Ga2TeSe in R3m, at 4 GPa; PBE+D3(BJ); volume 25 Å3/atom
Cs2FeGaS4 in C2, No. 5, under biaxial strain of +3% in the (001) plane; SevenNet-l3i5 (machine-learned potential); volume 33 Å3/atom
stannite Cu2MnSnS4 in I-42m, +2.25% biaxial strain in the (001) plane; PET-OMat-S (machine-learned potential); volume 21 Å3/atom
La8Ni5B12 in C2/m, No. 12; DFT (PBE); volume 17 Å3/atom
SnGe2Se2Te in P3m1, No. 156; rev-vdW-DF2; volume 26 Å3/atom
HfNb2TiC4 in C2/m, No. 12, under biaxial strain of -1% in the (100) plane; DFT (r2SCAN); volume 11 Å3/atom
WMoN2 in C2/m, No. 12, +0.5% [010] uniaxial strain; DFT (PBE); volume 10 Å3/atom
zinc telluride (ZnTe), under biaxial strain of +1.5% in the (001) plane; MACE-MPA-0 (machine-learned potential); volume 30 Å3/atom; vs lab value: unstrained ZnTe (F-43m): volume 28.22 Å³/atom (diffraction)
Ga3AlPAs3 in Amm2, No. 38, +0.8% [010] uniaxial strain; GFN1-xTB (tight binding); volume 23 Å3/atom
ZrTa6C7 in R-3m, +0.75% biaxial strain in the (0001) plane; PET-OMat-S (machine-learned potential); volume 12 Å3/atom
HfMoSe5 in I4mm, No. 107; DFT (PBE); volume 41 Å3/atom
Fe3Co2Ni in P4/mmm, No. 123; EAM (force field); volume 11 Å3/atom
Ga7AlP8 in P-4m2, No. 115, under biaxial strain of +1.2% in the (001) plane; r2SCAN+D3(BJ); volume 20 Å3/atom
MoSb in Pm-3m, No. 221; DFT (r2SCAN); volume 18 Å3/atom
Mn3AlC in Pm-3m; r2SCAN+rVV10 (remark: doubtful); volume 12 Å3/atom
yttrium phosphide (YP) in Fm-3m, No. 225; DFT (PBEsol); volume 22 Å3/atom; vs lab value: volume 22.69 Å³/atom (diffraction)